Calculated properties

Os<sub>2</sub>Pr [Fd-3m] | DFT (PBEsol) | density: 15.50 g/cm³ | energy above competing phases: 39 meV/atom | states at Fermi level: 1.25 per eV per atom
orthorhombic VCaO<sub>3</sub> | r²SCAN+U | density: 4.29 g/cm³ | energy above competing phases: -3 meV/atom [lab value: density = 4.291 g/cm³ (perovskite type, X-ray cell volume)]
Mo<sub>2</sub>Cu<sub>3</sub>O<sub>9</sub> [P2<sub>1</sub>/m] | r2SCAN meta-GGA | shear modulus: 29 GPa | Young's modulus: 74 GPa
Fe3Si [Fm-3m] | the RPA on formation and cohesion (on r²SCAN's orbitals) | cohesive energy by the RPA: 4.54 eV per atom | formation energy by the RPA: -0.262 eV per atom [lab value: formation enthalpy = -103.2 kJ/mol (298 K, calorimetry by Sommer)]
gamma-FeNaO<sub>2</sub> | r²SCAN+U | formation energy: -1.79 eV/atom [lab value: Na2Fe2O4 (phase not stated): formation enthalpy = -1330.5 kJ/mol (298 K)]
anti-Ruddlesden–Popper Ca4As2O [I4/mmm] | AMSET (on r²SCAN's bands) | mobility of electrons in the cell: 62.3 cm²/(V s) | mobility of holes in the cell: 21.3 cm²/(V s)
YTa3N6 [Ia-3] | r2SCAN meta-GGA | magnetic moment: 0.00 μB/atom
Rb<sub>5</sub>Cs<sub>2</sub>O<sub>2</sub>Br<sub>3</sub> [I4/mmm] | HSE06 hybrid DFT | theoretical band gap: 1.92 eV
Ca2SnO4 [Pbca], no spin | r²SCANh | volume: 13.4 Å³/atom [lab value: Ca2SnO4 (Pbam): volume = 13.02 Å³/atom (diffraction)]
γ-MoC | r2SCAN meta-GGA | density: 8.67 g/cm³ | energy above competing phases: -59 meV/atom | cohesive energy: 6.78 eV/atom | states at Fermi level: 0.19 per eV per atom [lab value: density = 8.7 g/cm³ (γ, hexagonal)]
AgIn2AsSe2 [I-4m2] | r²SCAN+rVV10 | volume: 27.8 Å³/atom
Ti3V2Ge3 [P63/mcm] | r2SCAN meta-GGA | density: 6.35 g/cm³ | energy above competing phases: -29 meV/atom | cohesive energy: 5.06 eV/atom | states at Fermi level: 0.43 per eV per atom
Ga<sub>2</sub>RuHf<sub>6</sub> [P-62m] | r2SCAN meta-GGA | shear modulus: 60 GPa | Young's modulus: 156 GPa
As<sub>4</sub>S [Pmma] | r2SCAN meta-GGA | formation energy: -0.03 eV/atom
Sn<sub>6</sub>Co<sub>4</sub>Tc [I-42m] | r2SCAN meta-GGA | volume: 18.1 Å³/atom
Fe<sub>3</sub>Y [R-3m] | r2SCAN meta-GGA | largest atomic moment: 2.69 μB | magnetisation: 1.20 T | size of the spin polarisation at Fermi level: 47 % | lead of parallel spins over the best other order: 92 meV per magnetic atom [lab value: ordered moment = 1.77 μB (polycrystal, for Fe, 2 K, mean over Fe sites), net moment = 1.33 μB/atom (at 2 K, by SQUID magnetometry, on a polycrystal)]
CsBa2Ga2F11 [I4/mmm] | r2SCAN meta-GGA | magnetic moment: 0.00 μB/atom
CuPm [Cmcm] | r2SCAN meta-GGA (remark: 4f moments left out) | magnetic moment: 0.00 μB/atom
Y3ScO6 [Ia-3] | HSE06 hybrid DFT | theoretical least direct gap: 5.37 eV | theoretical band gap with spin-orbit coupling: 5.36 eV
Mn<sub>4</sub>Zr<sub>2</sub>P<sub>3</sub> [P-62m] | r2SCAN meta-GGA | density: 6.56 g/cm³ | energy above competing phases: 26 meV/atom | cohesive energy: 4.73 eV/atom | states at Fermi level: 0.44 per eV per atom
TiFeAs [Pnma] | r2SCAN meta-GGA | magnetic moment: 0.00 μB/atom
ZnBeTe2 [I-42d] | G0W0 with spin-orbit coupling | theoretical band gap: 2.89 eV
Co<sub>2</sub>Fe [P4/mmm] | r2SCAN meta-GGA | shear modulus: 113 GPa | Young's modulus: 286 GPa
olivine-type Al<sub>2</sub>MgS<sub>4</sub> | r2SCAN meta-GGA | formation energy: -1.40 eV/atom
ScTe<sub>2</sub> [P-3m1] | r²SCAN+rVV10 | magnetic moment: 0.00 μB/atom
InLiSi<sub>2</sub>O<sub>6</sub> pyroxene | HSE06 hybrid DFT | bulk modulus in HSE06: 111 GPa | shear modulus in HSE06: 62 GPa | Young's modulus in HSE06: 156 GPa
cubic RbSrCl3 | HSE06 hybrid DFT | theoretical least direct gap: 6.17 eV
BaNdEuNbO6 [P-1] | r2SCAN meta-GGA | density: 6.78 g/cm³ | energy above competing phases: 42 meV/atom
Bi<sub>2</sub>Sr<sub>2</sub>Ba<sub>2</sub>O [I4/mmm] | r²SCAN+rVV10 | bulk modulus: 40 GPa
ZrBiO<sub>4</sub> [P-1] | r2SCAN meta-GGA | shear modulus: 43 GPa | Young's modulus: 114 GPa
InCoMn<sub>2</sub> [Imm2] | r2SCAN meta-GGA | shear modulus: 60 GPa | Young's modulus: 150 GPa
Ca2GeO4 [Pnma] | r2SCAN meta-GGA | formation energy: -2.80 eV/atom